formula & space group & theory & volume [A^3/atom] & measured \\
\hline
Ca5Si3 & I4/mcm & r2SCAN meta-GGA & 27 & volume 27.13 Å³/atom (diffraction) \\